First-principles data

Crystal  Space group  Case  Functional  Remark  Result  expt.
2H-YCuO2  -  -  GW (G0W0 from HSE06)  -  theoretical smallest direct gap 4.296 eV  -
intermetallic SrLi2Pd  Cmcm, orthorhombic  -  DFT-LDA  -  theoretical band gap 0.00 eV  -
HfTaO4  P4/nmm  at 15 GPa  GAM  doubtful: the average over energy may be far from the value at the Fermi level itself, and can even change the other way  density of states within about 0.4 eV of the Fermi level 0.669 states/eV per atom  -
Al2SiO5  Pnnm  -  hybrid DFT (HSE06)  -  theoretical smallest direct gap 6.859 eV  band gap = 9.2 eV (andalusite, 300 K, normal-incidence specular reflectance)
Cu3AsS2Se2  Fmm2, orthorhombic  ε_biax = +0.8% in the (100) plane  CHGNet 0.3.0 (machine-learned potential)  -  volume 20.3 Å³/atom  -
C2H6Se6  P21/c  at 2 GPa  r2SCAN+D3(BJ)  -  volume 15.9 Å³/atom  -
LiCu2TaSeS3  Cm, monoclinic  -  hybrid DFT (HSE06)  -  lattice constant a 7.854 Å; lattice constant b 8.000 Å; lattice constant c 6.133 Å; density 4.226 g/cm³; mean distance to the nearest neighbour 2.344 Å  -
Ti2Co2Pd2GaAl  P-4m2, tetragonal  -  HSE03  -  volume 14.1 Å³/atom  -
MgZn3STe3  Amm2, orthorhombic  [100] axis strained uniaxially by -1%  DFT (PBEsol)  -  volume 26.7 Å³/atom  -
tin iodide (SnI2)  Pnma, orthorhombic  -  HSE12s  -  theoretical smallest direct gap 2.627 eV  SnI2 (layered 2H-PbI2 type (1T) monolayer, P-3m1): band gap = 2.94 eV (monolayer, film, scanning tunnelling spectroscopy)
intermetallic PdAu2Al4  R-3m, rhombohedral  -  vdW-DF-C09  -  density of states within about 0.2 eV of the Fermi level 0.345 states/eV per atom  -
In2HfBr2I4  C2/m, monoclinic  ε_biax = -1.5% in the (100) plane  hybrid DFT (HSE06)  -  volume 39.5 Å³/atom  -
CrB-type WB  -  -  BEEF-vdW  -  volume 10.5 Å³/atom  WB (I41/amd): volume = 10.27 Å³/atom (diffraction)
calcium lanthanum hafnium oxide (CaLa2HfO6)  R-3, rhombohedral  -  LMBJ  -  hole mass (harmonic mean over directions) 2.063 m_e  -
Ga3AlSe3S  P3m1  -  rev-vdW-DF2  -  energy of formation -0.64 eV/atom  -
intermetallic YTiAu6  P1, triclinic  P1 ordered phase, 67% dissimilar pairs  DFT (r2SCAN)  -  volume 18.4 Å³/atom  -
CdHg2ZnS4  Ama2  -  SevenNet-0 (machine-learned potential)  -  bulk modulus 52 GPa  -
ordered Hf0.75Ti0.25Fe  P4/mmm, tetragonal  -  DFT (r2SCAN)  -  density of states within about 0.2 eV of the Fermi level 0.216 states/eV per atom; shear modulus (Hill average) 104.6 GPa; Young's modulus (Hill average) 264.2 GPa; elastic constant C11 378.1 GPa; elastic constant C12 85.51 GPa; elastic constant C13 91.03 GPa  -
intermetallic Ag3CuAl6  P3m1, trigonal  -  DFT-LDA  -  density of states within about 0.2 eV of the Fermi level 0.309 states/eV per atom  -
CoNi4  I4/mmm  -  HSE12s  -  density of states within about 0.2 eV of the Fermi level 0.328 states/eV per atom; spin polarisation near the Fermi level -48.64 %; largest spin moment on one atom 2.258 μB  -
Cd5Be3S7Te  Cm, monoclinic  -  DFT (PBEsol)  -  mean electron mass 0.19 m_e  -
Au5Mn2Sb  I4/mmm  -  SevenNet-0 (machine-learned potential)  -  energy of formation -0.03 eV/atom  -
lanthanum cobalt germanide (LaCoGe)  P4/nmm, tetragonal  ε_biax = -0.75% in the (001) plane  DFT (PBEsol)  -  net moment 0.12 μB/atom  -
InNbO4  C2/c  on the lattice of BiNbO4  DFT (r2SCAN)  -  mean distance to the nearest neighbour 1.968 Å; mean distance from the In site to its 8 nearest neighbours 2.432 Å  -
ScPo  P63/mmc  -  r2SCAN+SOC  -  volume 28.1 Å³/atom  volume = 26.50 Å³/atom (diffraction)
Cd2Al2Se3Te2  P-3m1, trigonal  ε_biax = -3% in the (0001) plane  rev-vdW-DF2  -  volume 26.4 Å³/atom  -
intermetallic MnPd4Cu3Ni  Fmm2, orthorhombic  -  DFT (PBEsol)  -  volume 12.9 Å³/atom  -
Zn8SeS3Te4  C2  -  DFT (PBEsol)  -  volume 23.7 Å³/atom  -
C10H6N2O4  P-1  at 3 GPa  PET-OMat-S+D3(BJ) (machine-learned potential)  -  lowest optical phonon at the zone centre (negative if imaginary) 86.02 cm⁻¹  -
CsKCa2Bi2  P4mm  -  WC  -  mean electron mass 0.16 m_e  -
WCl3Br  C2/m, monoclinic  2 GPa  rev-vdW-DF2  -  volume 22.3 Å³/atom  -
niobium cobalt tin antimonide (Nb8Co4SnSb3)  Cm, monoclinic  -  DFT (PBEsol)  -  density of states within about 0.4 eV of the Fermi level 0.871 states/eV per atom  -